Q: What does MACE-MPA-0 (machine-learned potential) give for PbSn4Se5 (I4/mmm)?
A: The modulus of rigidity (Hill average) is 19.76 GPa, the Hill-averaged Young's modulus is 51.93 GPa, the elastic tensor component C$_{11}$ is 73.13 GPa, the elastic tensor component C$_{12}$ is 50.41 GPa, the elastic tensor component C$_{13}$ is 16.24 GPa and the elastic tensor component C$_{33}$ is 106.8 GPa.

Q: What does GGA-PBE give for Ga3SbS4 (I4/mmm)?
A: The modulus of rigidity (Hill average) is 22.54 GPa, the Hill-averaged Young's modulus is 60.14 GPa, the elastic tensor component C$_{11}$ is 102.2 GPa, the elastic tensor component C$_{12}$ is 44.63 GPa, the elastic tensor component C$_{13}$ is 39.89 GPa and the elastic tensor component C$_{33}$ is 92.19 GPa.

Task: estimate the GGA-PBEsol result for cubic ordered GaSb$_{0.25}$P$_{0.75}$ (P$\bar{4}$3m).
Answer: modulus of rigidity (Hill average) 45.20 GPa, Hill-averaged Young's modulus 112.5 GPa, mixing enthalpy with respect to F$\bar{4}$3m GaP and F$\bar{4}$3m GaSb 60.43 meV per atom, Voigt-Reuss-Hill Poisson ratio ν$_{VRH}$ 0.245, hardness (Vickers, empirical estimate) 6.825 GPa and speed of sound (longitudinal, polycrystalline) 5.362 km/s

Q: What does PET-OMAD-S (machine-learned potential) give for monoclinic ordered In$_{0.5}$Ga$_{0.25}$Al$_{0.25}$P (Cm)?
A: The modulus of rigidity (Hill average) is 35.08 GPa, the Hill-averaged Young's modulus is 90.56 GPa, the Voigt-Reuss-Hill Poisson ratio ν$_{VRH}$ is 0.291, the hardness (Vickers, empirical estimate) is 5.297 GPa, the speed of sound (longitudinal, polycrystalline) is 5.374 km/s and the speed of sound (shear waves, polycrystal) is 2.918 km/s.

Task: estimate the GGA-PBEsol result for cubic ordered Na$_2$Se$_{0.25}$S$_{0.75}$ (Pm$\bar{3}$m).
Answer: modulus of rigidity (Hill average) 17.69 GPa, Hill-averaged Young's modulus 44.08 GPa, maximum zone-centre phonon frequency ω$_{max}$ of the modelled cell 249.4 cm⁻¹, mixing enthalpy with respect to Fm$\bar{3}$m Na$_2$S and Fm$\bar{3}$m Na$_2$Se 3.25 meV per atom, Voigt-Reuss-Hill Poisson ratio ν$_{VRH}$ 0.246 and speed of sound (longitudinal, polycrystalline) 4.984 km/s

Task: estimate the SevenNet-l3i5+D3(BJ) (machine-learned potential) result for rhombohedral ScZnInO$_4$ (R3m).
Answer: modulus of rigidity (Hill average) 49.60 GPa, Hill-averaged Young's modulus 133.6 GPa, elastic tensor component C$_{11}$ 228.1 GPa, elastic tensor component C$_{12}$ 140.7 GPa, elastic tensor component C$_{13}$ 90.38 GPa and elastic tensor component C$_{33}$ 214.2 GPa

Task: estimate the EAM (force field) result for rhombohedral NiCu$_2$Al$_4$ (R3m).
Answer: modulus of rigidity (Hill average) 28.18 GPa, Hill-averaged Young's modulus 75.40 GPa, elastic tensor component C$_{11}$ 127.5 GPa, elastic tensor component C$_{12}$ 65.49 GPa, elastic tensor component C$_{13}$ 54.95 GPa and elastic tensor component C$_{33}$ 100.6 GPa

Q: What does rigid-ion Morse (force field) give for rhombohedral ordered Mg$_{0.75}$Zn$_{0.25}$Sn$_{0.5}$Si$_{0.5}$O$_3$ (R3)?
A: The modulus of rigidity (Hill average) is 70.71 GPa, the Hill-averaged Young's modulus is 184.7 GPa, the elastic tensor component C$_{11}$ is 325.4 GPa, the elastic tensor component C$_{12}$ is 139.0 GPa, the elastic tensor component C$_{13}$ is 70.75 GPa and the elastic tensor component C$_{33}$ is 246.6 GPa.

Task: estimate the PET-MAD-S 1.6 (machine-learned potential) result for monoclinic Ca$_4$F$_6$BrCl (Pm).
Answer: modulus of rigidity (Hill average) 22.87 GPa, Hill-averaged Young's modulus 58.71 GPa, maximum zone-centre phonon frequency ω$_{max}$ of the modelled cell 382.3 cm⁻¹ and mixing enthalpy with respect to R3m Ca$_2$F$_3$Cl and R3m Ca$_2$F$_3$Br 1.367 meV per atom

Task: estimate the PET-OMat-S (machine-learned potential) result for orthorhombic ordered In$_{0.8}$Ga$_{0.2}$P$_{0.4}$As$_{0.6}$ (Imm2).
Answer: modulus of rigidity (Hill average) 30.13 GPa, Hill-averaged Young's modulus 76.18 GPa, maximum zone-centre phonon frequency ω$_{max}$ of the modelled cell 320.3 cm⁻¹, mixing enthalpy with respect to Imm2 Ga$_5$P$_2$As$_3$ and Imm2 In$_5$P$_2$As$_3$ 6.169 meV per atom, Voigt-Reuss-Hill Poisson ratio ν$_{VRH}$ 0.264 and hardness (Vickers, empirical estimate) 4.549 GPa

As measured, RuAl (Pm-3m) has a shear modulus of 106 GPa (polycrystal, experimental column of Table 8), a Young's modulus of 267 GPa (B2) and a Poisson's ratio of 0.28 (polycrystal, experimental column of Table 8).
Q: What does PET-OMAD-S (machine-learned potential) give for B2 RuAl (Pm-3m)?
A: The modulus of rigidity (Hill average) is 98.63 GPa, the Hill-averaged Young's modulus is 254.9 GPa, the elastic tensor component C$_{11}$ is 298.8 GPa, the elastic tensor component C$_{12}$ is 157.4 GPa, the elastic tensor component C$_{44}$ is 123.3 GPa and the Voigt-Reuss-Hill Poisson ratio ν$_{VRH}$ is 0.292.

Q: What does PET-OMAD-S (machine-learned potential) give for rhombohedral ordered InP$_{0.5}$Sb$_{0.5}$ (R3m)?
A: The modulus of rigidity (Hill average) is 21.45 GPa, the Hill-averaged Young's modulus is 56.28 GPa, the elastic tensor component C$_{11}$ is 81.70 GPa, the elastic tensor component C$_{12}$ is 32.83 GPa, the elastic tensor component C$_{13}$ is 31.84 GPa and the elastic tensor component C$_{33}$ is 93.11 GPa.

Task: estimate the MACE-MPA-0 (machine-learned potential) result for ScInGaN3 (P3m1).
Answer: modulus of rigidity (Hill average) 87.24 GPa, Hill-averaged Young's modulus 226.5 GPa, elastic tensor component C$_{11}$ 339.7 GPa, elastic tensor component C$_{12}$ 135.2 GPa, elastic tensor component C$_{13}$ 94.50 GPa and elastic tensor component C$_{33}$ 356.8 GPa

Task: estimate the GGA-PBEsol result for NaCl-type strontium sulphide.
Answer: modulus of rigidity (Hill average) 34.62 GPa, Hill-averaged Young's modulus 85.37 GPa, elastic tensor component C$_{11}$ 123.1 GPa, elastic tensor component C$_{12}$ 18.37 GPa, elastic tensor component C$_{44}$ 26.09 GPa and Voigt-Reuss-Hill Poisson ratio ν$_{VRH}$ 0.233

Task: estimate the PET-OMat-S (machine-learned potential) result for cubic Ti$_4$FeCo$_3$ (Im$\bar{3}$m).
Answer: modulus of rigidity (Hill average) 65.23 GPa, Hill-averaged Young's modulus 172.1 GPa, maximum zone-centre phonon frequency ω$_{max}$ of the modelled cell 288.4 cm⁻¹, mixing enthalpy with respect to Pm$\bar{3}$m TiFe and Pm$\bar{3}$m TiCo 2.215 meV per atom, Voigt-Reuss-Hill Poisson ratio ν$_{VRH}$ 0.319 and speed of sound (longitudinal, polycrystalline) 6.051 km/s

Q: What does Stillinger-Weber (force field) give for orthorhombic ordered Cd$_{0.5}$Hg$_{0.5}$S$_{0.125}$Se$_{0.125}$Te$_{0.75}$ (Pmm2)?
A: The modulus of rigidity (Hill average) is 18.21 GPa, the Hill-averaged Young's modulus is 48.14 GPa, the maximum zone-centre phonon frequency ω$_{max}$ of the modelled cell is 327.4 cm⁻¹, the mixing enthalpy with respect to Pmm2 Cd$_8$SSeTe$_6$ and Pmm2 Hg$_8$SSeTe$_6$ is -1.573 meV per atom, the Voigt-Reuss-Hill Poisson ratio ν$_{VRH}$ is 0.322 and the speed of sound (longitudinal, polycrystalline) is 3.157 km/s.

Task: estimate the PET-OMAD-S (machine-learned potential) result for monoclinic In$_4$GaAlN$_6$ (Cm).
Answer: modulus of rigidity (Hill average) 67.72 GPa, Hill-averaged Young's modulus 176.5 GPa, maximum zone-centre phonon frequency ω$_{max}$ of the modelled cell 655.4 cm⁻¹, mixing enthalpy with respect to P31m Ga$_5$AlN$_6$ and P31m In$_5$AlN$_6$ -2.368 meV per atom, Voigt-Reuss-Hill Poisson ratio ν$_{VRH}$ 0.303 and hardness (Vickers, empirical estimate) 10.22 GPa

Q: What does PET-OMAD-S (machine-learned potential) give for Pt4GeSi (C2/m)?
A: The modulus of rigidity (Hill average) is 53.10 GPa, the Hill-averaged Young's modulus is 146.6 GPa, the Voigt-Reuss-Hill Poisson ratio ν$_{VRH}$ is 0.380, the speed of sound (longitudinal, polycrystalline) is 4.218 km/s, the speed of sound (shear waves, polycrystal) is 1.857 km/s and the θ$_D$ from elastic constants is 248.5 K.

Q: What does MACE-MPA-0 (machine-learned potential) give for trigonal Ti$_3$Cr$_3$C$_2$N$_4$ (P3m1)?
A: The modulus of rigidity (Hill average) is 122.4 GPa, the Hill-averaged Young's modulus is 310.4 GPa, the elastic tensor component C$_{11}$ is 364.5 GPa, the elastic tensor component C$_{12}$ is 128.9 GPa, the elastic tensor component C$_{13}$ is 156.8 GPa and the elastic tensor component C$_{33}$ is 394.6 GPa.

Q: What does GGA-PBE give for monoclinic ordered Ta$_{0.5}$Nb$_{0.5}$P (Cm)?
A: The modulus of rigidity (Hill average) is 112.4 GPa, the Hill-averaged Young's modulus is 283.3 GPa, the Voigt-Reuss-Hill Poisson ratio ν$_{VRH}$ is 0.260, the speed of sound (longitudinal, polycrystalline) is 6.300 km/s, the speed of sound (shear waves, polycrystal) is 3.586 km/s and the θ$_D$ from elastic constants is 471.4 K.

Q: What does MACE-MPA-0 (machine-learned potential) give for orthorhombic PdNi$_3$ (Pmmm)?
A: The modulus of rigidity (Hill average) is 77.33 GPa and the Hill-averaged Young's modulus is 204.1 GPa.

Q: What does PET-OMat-S (machine-learned potential) give for trigonal Co$_3$AlFe$_2$ (P$\bar{3}$m1)?
A: The modulus of rigidity (Hill average) is 93.72 GPa, the Hill-averaged Young's modulus is 240.7 GPa, the maximum zone-centre phonon frequency ω$_{max}$ of the modelled cell is 349.0 cm⁻¹ and the mixing enthalpy with respect to Pm$\bar{3}$m CoFe and Pm$\bar{3}$m CoAl is -7.986 meV per atom.

Q: What does MACE-MPA-0 (machine-learned potential) give for rhombohedral ordered InAl$_{0.75}$Ga$_{0.25}$O$_3$ (R3)?
A: The modulus of rigidity (Hill average) is 82.73 GPa, the Hill-averaged Young's modulus is 215.7 GPa, the maximum zone-centre phonon frequency ω$_{max}$ of the modelled cell is 654.7 cm⁻¹, the Voigt-Reuss-Hill Poisson ratio ν$_{VRH}$ is 0.304, the speed of sound (longitudinal, polycrystalline) is 6.969 km/s and the speed of sound (shear waves, polycrystal) is 3.700 km/s.

Q: What does MACE-MPA-0 (machine-learned potential) give for cubic La$_4$Sn$_3$ (I$\bar{4}$3d)?
A: The modulus of rigidity (Hill average) is 23.58 GPa, the Hill-averaged Young's modulus is 58.46 GPa, the elastic tensor component C$_{11}$ is 82.29 GPa, the elastic tensor component C$_{12}$ is 15.04 GPa, the elastic tensor component C$_{44}$ is 18.53 GPa and the maximum zone-centre phonon frequency ω$_{max}$ of the modelled cell is 110.1 cm⁻¹.

Task: estimate the PET-MAD-S 1.6 (machine-learned potential) result for Ta3Nb3C2N (P3).
Answer: modulus of rigidity (Hill average) 99.65 GPa, Hill-averaged Young's modulus 261.9 GPa, maximum zone-centre phonon frequency ω$_{max}$ of the modelled cell 632.0 cm⁻¹, mixing enthalpy with respect to P31m TaNbN and P31m TaNbC -3.543 meV per atom, Voigt-Reuss-Hill Poisson ratio ν$_{VRH}$ 0.314 and speed of sound (longitudinal, polycrystalline) 5.647 km/s

Q: What does PET-MAD-S 1.6 (machine-learned potential) give for monoclinic In$_2$Ga$_3$As$_2$N$_3$ (C2)?
A: The modulus of rigidity (Hill average) is 55.36 GPa, the Hill-averaged Young's modulus is 141.7 GPa, the maximum zone-centre phonon frequency ω$_{max}$ of the modelled cell is 573.3 cm⁻¹, the mixing enthalpy with respect to C2 In$_2$Ga$_3$As$_5$ and C2 In$_2$Ga$_3$N$_5$ is 154.2 meV per atom, the Voigt-Reuss-Hill Poisson ratio ν$_{VRH}$ is 0.280 and the hardness (Vickers, empirical estimate) is 8.359 GPa.

Q: What does GGA-PBEsol give for trigonal In$_2$GaPAs$_2$ (P3m1) (remark: doubtful)?
A: The modulus of rigidity (Hill average) is 30.05 GPa, the Hill-averaged Young's modulus is 77.70 GPa, the elastic tensor component C$_{11}$ is 105.2 GPa, the elastic tensor component C$_{12}$ is 45.95 GPa, the elastic tensor component C$_{13}$ is 34.60 GPa and the elastic tensor component C$_{33}$ is 122.4 GPa.

Task: estimate the MACE-MPA-0 (machine-learned potential) result for tetragonal Fe$_2$CoNi (P4/mmm) (remark: doubtful: the cell is unstable against strain in DFT).
Answer: modulus of rigidity (Hill average) 59.98 GPa, Hill-averaged Young's modulus 162.1 GPa, elastic tensor component C$_{11}$ 208.3 GPa, elastic tensor component C$_{12}$ 182.7 GPa, elastic tensor component C$_{13}$ 162.4 GPa and elastic tensor component C$_{33}$ 205.1 GPa

In experiments on GaAs (F-43m), the shear modulus is 46.6 GPa, the Young's modulus is 117 GPa, the C11 is 122.1 GPa (zincblende), the C12 is 56.6 GPa (zincblende), the C44 is 59.4 GPa (zinc blende) and the Poisson's ratio is 0.24.
Q: What does MACE-MPA-0 (machine-learned potential) give for ZB gallium(III) arsenide?
A: The modulus of rigidity (Hill average) is 33.22 GPa, the Hill-averaged Young's modulus is 85.07 GPa, the elastic tensor component C$_{11}$ is 92.01 GPa, the elastic tensor component C$_{12}$ is 50.91 GPa, the elastic tensor component C$_{44}$ is 45.83 GPa and the Voigt-Reuss-Hill Poisson ratio ν$_{VRH}$ is 0.281.

Q: What does PET-MAD-S 1.6 (machine-learned potential) give for trigonal AuCu$_5$Sn$_6$ (P$\bar{3}$m1)?
A: The modulus of rigidity (Hill average) is 28.55 GPa, the Hill-averaged Young's modulus is 76.89 GPa, the elastic tensor component C$_{11}$ is 112.6 GPa, the elastic tensor component C$_{12}$ is 79.08 GPa, the elastic tensor component C$_{13}$ is 53.90 GPa and the elastic tensor component C$_{33}$ is 153.9 GPa.

Q: What does MACE-MPA-0 (machine-learned potential) give for CrMnTe2 (R3m)?
A: The modulus of rigidity (Hill average) is 9.88 GPa, the Hill-averaged Young's modulus is 27.23 GPa, the elastic tensor component C$_{11}$ is 55.87 GPa, the elastic tensor component C$_{12}$ is 31.17 GPa, the elastic tensor component C$_{13}$ is 26.81 GPa and the elastic tensor component C$_{33}$ is 54.70 GPa.

Q: What does GGA-PBE give for monoclinic ordered Na$_{0.25}$Li$_{0.75}$H$_2$OCl (C2/m)?
A: The modulus of rigidity (Hill average) is 12.36 GPa, the Hill-averaged Young's modulus is 31.57 GPa, the maximum zone-centre phonon frequency ω$_{max}$ of the modelled cell is 3395 cm⁻¹, the mixing enthalpy with respect to Cmcm LiH$_2$OCl and Cmcm NaH$_2$OCl is 1.720 meV per atom, the Voigt-Reuss-Hill Poisson ratio ν$_{VRH}$ is 0.277 and the speed of sound (longitudinal, polycrystalline) is 4.817 km/s.